First-principles data

Sn substituting for Al (next to 2 As and 2 P) in Al4PAs3 (Amm2) (1 in 32) was studied in DFT-r2SCAN, where its lattice constant a equals 3.988 Å, its lattice parameter b equals 7.973 Å, its c-axis lattice parameter equals 11.27 Å, its ⟨d⟩ from the doped site to its 4 NNs equals 2.596 Å and its relative change in volume per atom equals 0.613 %. Within DFT-PBEsol, ZnCdGe2O6 (#146) is found to have a lattice constant a of 5.071 Å, a c-axis lattice parameter of 14.38 Å, a calculated density of 6.517 g/cm³, a mean NN distance of 1.931 Å and a mean Ge–neighbor distance (6 nearest neighbors) of 1.918 Å. Fe substituting for Mo in WMoS3Se (P3m1) (1 in 4) was studied in PBE+D3(BJ), where its lattice constant a equals 3.184 Å, its c-axis lattice parameter equals 12.19 Å, its ⟨d⟩ from the doped site to its 6 NNs equals 2.334 Å and its relative change in volume per atom equals -0.488 %. Substitutional Zn on the Al site (Zn_Al) (site 3 of 4) in Al4InP3As2 (#44) (1 out of 12) was studied in DFT-r2SCAN, where its lattice constant a equals 3.959 Å, its lattice parameter b equals 3.993 Å, its c-axis lattice parameter equals 28.26 Å, its ⟨d⟩ from the doped site to its 4 NNs equals 2.397 Å and its relative change in volume per atom equals -0.140 %. Within DFT-PBEsol, substitutional Br on the S site (Br_S) (site 2 of 3) in a sheet of MoW2S3Se3 (1 out of 9) is found to have a lattice constant a of 3.221 Å, a lattice parameter b of 16.66 Å, a distance between the outermost atomic planes of 3.616 Å, a ⟨d⟩ from the doped site to its 3 NNs of 2.663 Å and a relative change in area per atom of 0.543 %. Within DFT-PBEsol, a film, in (100) orientation, of PbSnBa2O6 (slab thickness of about 9 Å) is found to have a lattice constant a of 5.902 Å, a lattice parameter b of 8.509 Å, a mean NN distance of 2.156 Å and a distance between the outermost atomic planes of 8.249 Å. Within DFT-PBE, substitutional Si on the Al site (Si_Al) in AlTaB4 (#47) (1 out of 4) is found to have a lattice constant a of 3.037 Å, a lattice parameter b of 3.325 Å, a c-axis lattice parameter of 5.342 Å, a ⟨d⟩ from the doped site to its 12 NNs of 2.435 Å and a relative change in volume per atom of 1.363 %. Within DFT-r2SCAN, substitutional Pb on the In site (Pb_In) (site 2 of 2) in Ga3In2As5 (#8) (1 out of 6) is found to have a lattice constant a of 7.212 Å, a lattice parameter b of 4.163 Å, a c-axis lattice parameter of 17.14 Å, a ⟨d⟩ from the doped site to its 4 NNs of 2.728 Å and a relative change in volume per atom of 1.892 %. Within DFT-PBE, LaRbS2 (#166) (biaxially strained by -2% in the (0001) plane) is found to have a lattice constant a of 4.238 Å and a c-axis lattice parameter of 23.38 Å. In experiments on unstrained LaRbS2 (R-3m), a = 4.292, c = 22.89 Å (Guinier powder diffraction). BiSbSeTe2 (P1) was studied in DFT-PBEsol, where its lattice constant a equals 4.245 Å, its lattice parameter b equals 7.329 Å and its c-axis lattice parameter equals 10.20 Å. Within DFT (LDA), substitutional Bi on the Ti site (Bi_Ti) (site 2 of 2) in TiO2 (#65) (+3% biaxial strain in the (110) plane, 1/8 doping) is found to have a lattice constant a of 6.504 Å, a lattice parameter b of 6.634 Å, a c-axis lattice parameter of 3.011 Å, a ⟨d⟩ from the doped site to its 6 NNs of 2.179 Å and a relative change in volume per atom of 2.433 %. Within DFT-PBE, C15 V2Zr (#227) is found to have a lattice constant a of 7.353 Å, a calculated density of 6.453 g/cm³, a mean NN distance of 2.749 Å and a mean V–neighbor distance (6 nearest neighbors) of 2.600 Å. When V2Zr (Fd-3m) is measured, a = 7.439 Å (C15) and the density is 6.4 g/cm³.